rhombohedral In4GaP3Sb2 [R3m] / GGA-PBEsol / formation energy: -0.08 eV/atom
Mo2Sn2S5Se3 [Cm] / rev-vdW-DF2 / formation energy: -0.46 eV/atom
monoclinic Sn3S2Se4 [Cm] / SevenNet-0+D3(BJ) (machine-learned potential) / formation energy: -0.45 eV/atom
rhombohedral TiSn2Se6 [R-3] / rev-vdW-DF2 (remark: doubtful: it includes the strain energy of another functional's geometry) / formation energy: -0.54 eV/atom
monoclinic HfSnS4 [C2/m] / vdW-DF-cx / formation energy: -1.14 eV/atom
vulcanite (CuTe) / PET-MAD-S 1.6 (machine-learned potential) (remark: doubtful: it includes the strain energy of another functional's geometry) / formation energy: -0.07 eV/atom [experimental value: formation enthalpy = -23.19 kJ/mol (powder, 298 K, high-speed emf)]
orthorhombic ZrAs2 [Pnma] / PET-MAD-S 1.6 (machine-learned potential) / formation energy: -0.95 eV/atom
tetragonal Ru2Al3 [I4/mmm] / GGA-PBEsol / formation energy: -0.67 eV/atom
orthorhombic Ba2BiSbO4Cl2 [Amm2] / GGA-PBEsol / formation energy: -2.16 eV/atom
MgF2 [Pa-3] / GGA-PBEsol / formation energy: -3.52 eV/atom [experimental value: MgF2 (P42/mnm): formation enthalpy = -263.5 kcal/mol (single crystal, 298 K)]
trigonal Cu2TeSe [P3m1] / MACE-MPA-0 (machine-learned potential) / formation energy: -0.09 eV/atom
hexagonal PdSe [P6_3/mmc] / PET-MAD-S 1.6 (machine-learned potential) / formation energy: -0.30 eV/atom
tetragonal FeGa3 [P4_2/mnm] / SCAN (remark: doubtful: it includes the strain energy of another functional's geometry) / formation energy: -0.19 eV/atom [experimental value: formation enthalpy = -99.2 kJ/mol (powder, 298 K, direct synthesis calorimetry)]
monoclinic AlB3N3P [Cm] / GGA-PBE (remark: doubtful: it includes the strain energy of another functional's geometry) / formation energy: -0.59 eV/atom
monoclinic HfZrS4 [P2/m] / r2SCAN+rVV10 (remark: doubtful: it includes the strain energy of another functional's geometry) / formation energy: -1.87 eV/atom
monoclinic Bi2GaSbTe6 [Cm] / MACE-MPA-0 (machine-learned potential) / formation energy: -0.05 eV/atom